DFT results

Crystal & Space group & System & Theory & Result & lab value \\
\hline
pyrite-type SiN2(001) surface & - & 6.7-Å-thick slab & HSE & surface energy 2.5 J/m^2 & - \\
Rb4AuICl2 & P2/m, No. 10 & Te_Cl defect (site 2 of 2), sublattice concentration 1/8 & r²SCAN & substitutional energy 3.3 eV & - \\
Au-Cu-Sn compound Au5CuSn6 & P-31m, No. 162 & (11-20) face, 3.7-Å-thick slab & r²SCAN & near-Fermi-level density of states (DOS, window half-width ≈ 0.2 eV) 0.474 states/eV per atom & - \\
Cd4ZnSeTe4 & R3m, No. 160 & - & GGA-PBEsol & calculated bandgap energy 0.4 eV & - \\
zirconium rhodium germanide (Zr4RhGe) & I422, No. 97 & (100) face, 6.5-Å-thick slab & r2SCAN+SOC & calculated bandgap energy 0.0 eV & - \\
lanthanum bismuth sulfide (La2BiS) & R-3m, No. 166 & Se_S defect, 25% Se doping & r²SCAN & near-Fermi-level density of states (DOS, window half-width ≈ 0.4 eV) 0.458 states/eV per atom & - \\
La3BiS2 & P-3m1 & (11-20) surface, 6.4 Å film & r²SCAN & mean nearest-neighbor separation 2.957 Å; slab thickness between the outermost nuclei 5.115 Å; smallest interatomic separation 2.842 Å & - \\
Y-Rh-Au compound Y5RhAu4 & P4/mmm, No. 123 & (110) face, 9.9-Å-thick slab & HSE & calculated bandgap energy 0.0 eV & - \\
tetragonal Cu2CdGeSe4 & - & - & B1WC & calculated energy of the lowest unoccupied state relative to the highest occupied state 0.711 eV & - \\
Sc4TeSe3 & Pm-3m, No. 221 & - & PET-OMat-S (machine-learned potential) & V/N 22 Å^3/atom & - \\
tantalum nickel aluminum germanide (TaNi2Al2Ge) & I4/mmm, No. 139 & - & GGA-PBEsol & V/N 13 Å^3/atom & - \\
4H-SnS2 & P63mc & Be substituting for Sn, 1 in 8 & GW (G0W0 from r2SCAN) & calculated largest eigenvalue gap in the neighborhood of the Fermi level 2.273 eV; calculated energy of the lowest unoccupied state relative to the highest occupied state 2.273 eV & undoped SnS2 (4-layer polytype, P63mc): band gap 2.22 eV (optical absorption) \\
magnesium zinc vanadium oxide (Mg2ZnV2O8) & C2/m, No. 12 & - & r2SCAN+D3(BJ)-ATM & calculated bandgap energy 3.4 eV & - \\
Ta-W-Mo compound Ta4W5Mo & P4/mmm, No. 123 & (110) face, 9.0-Å-thick slab & HSE & near-Fermi-level density of states (DOS, window half-width ≈ 0.2 eV) 0.551 states/eV per atom & - \\
niobium vanadium nitride (Nb3VN4) & P3m1, No. 156 & Va_Nb^0 defect (site 3 of 3), cell size N_atoms = 32 & HSE & near-Fermi-level density of states (DOS, window half-width ≈ 0.4 eV) 0.324 states/eV per atom & - \\
Y2Cu2GeSn(11-20) surface & P3m1, No. 156 & 4.4-Å-thick slab & r²SCAN & electron affinity χ 3.4 eV & - \\